## Hf3Ta2W2B6C4 (P-6m2)
r²SCAN results
density: 13.10 g/cm3
decomposition energy (negative if stable): 146 meV atom⁻¹
E_coh: 7.60 eV atom⁻¹
DOS at E_F: 0.30 per eV per atom

## KNaMgSnSe4 (I-4)
r²SCAN+rVV10 results
net magnetic moment μ: 0.00 μB/atom

## Ta2O5 (I4/mmm)
r²SCAN+rVV10 results
V/N: 17.8 Å³ per atom
observed: Ta2O5 (Pmmm): volume 12.73 Å³/atom (diffraction)

## Zr6CuAu2 (P-62m)
r²SCAN results
density: 9.04 g/cm3
decomposition energy (negative if stable): 90 meV atom⁻¹
E_coh: 5.25 eV atom⁻¹
DOS at E_F: 1.23 per eV per atom

## Ho3Cu3AlSi2 (Pnma)
r²SCAN results
bulk modulus B: 94 GPa

## ReBr3 (P21/m), (10-1) surface, slab: large
the study of adsorption in HSE06 (starting from r²SCAN+rVV10's structures) results
ΔE_ads(CO) at the HSE06 level: -0.27 eV

## Ce3N4 (I-43d)
HSE results
calculated E_g^dir: 2.56 eV
density: 7.96 g/cm3
decomposition energy (negative if stable): 96 meV atom⁻¹

## Ag2MoO4 (Fddd)
r²SCAN results
net magnetic moment μ: 0.00 μB/atom